Simulation summary

PET-OMat-S (machine-learned potential) run on A15 Ta3Sn, +1% uniaxial strain along [111] finished: volume = 18.9 Å^3/atom [experiment: unstrained Ta3Sn (Pm-3n): volume = 18.36 Å³/atom (diffraction)]
BEEF-vdW run on Au4 La3 Pb4 Y1 [C2/m] finished: DOS within ~0.4 eV of EF = 0.507 states/eV per atom
r2SCAN meta-GGA run on BaPbSn2O6 [R32] finished: ΔHf = -2.05 eV atom⁻¹
DFT (PBEsol) run on Al1 O6 Ru1 Sr2 [Fm-3m] (remark: not the ground state) finished: DOS within ~0.2 eV of EF = 0.340 states/eV per atom, spin polarization P close to the Fermi level = 9.45 %, maximum local spin moment = 1.497 μ_B